| formula | space group | method | calculated VBM–CBM gap [eV] | experiment |
|---|---|---|---|---|
| Cl1 Nb1 O8 Pb2 Se2 | P2$_1$ | r²SCAN+rVV10 | 2.73 | Cl1 Nb1 O8 Pb2 Se2 (monoclinic): band gap = 3.67 eV |
| cubic perovskite SrGeO$_3$ | - | vdW-DF-cx | 0.23 | band gap = 2.8 eV (cubic perovskite) |